Calculated properties

1. Hf<sub>2</sub>PdH<sub>2</sub> (space group I4/mmm, tetragonal): PBEsol net moment 0.00 μB/atom
2. chalcopyrite MgSiN<sub>2</sub> (space group I-42d, tetragonal): a calculation of effective masses (r2SCAN on HSE06's structure, without spin-orbit coupling) mean hole mass 1.78 mₑ, density-of-states mass of the electrons 0.42 mₑ, electron mass in the lightest direction 0.39 mₑ, electron mass in the heaviest direction 0.45 mₑ, electrons' distance to the next band at their edge 0.88 eV, density-of-states mass of the holes 4.41 mₑ
3. zinc-blende CuCl: r2SCAN (remark: without LO-TO splitting) top optical phonon 156 cm-1; vs experimental value: highest zone-centre phonon = 166 cm⁻¹ (4.2 K, inelastic neutron scattering)
4. RbCl<sub>5</sub> (space group Cm, monoclinic): r2SCAN electronic permittivity 3.49
5. Na3Ga3S4 (space group C2/m), gap: HSE06, wavelength: 1550, thickness: 500: r2SCAN with independent particles and HSE06's gap, where absorption reaches 1 per μm (remark: by direct transitions alone, 0.10 eV above the indirect gap) photon energy at which absorption reaches 1 per μm 2.09 eV
6. SbTeI (space group Pnma, orthorhombic): HSE06+D3 net moment 0.00 μB/atom
7. HfO(ClO<sub>2</sub>)<sub>2</sub> (space group C222<sub>1</sub>, orthorhombic): r2SCAN calculated least direct gap 3.19 eV
8. K2SrZnBi2 (space group I-4m2): HSE06 net moment 0.00 μB/atom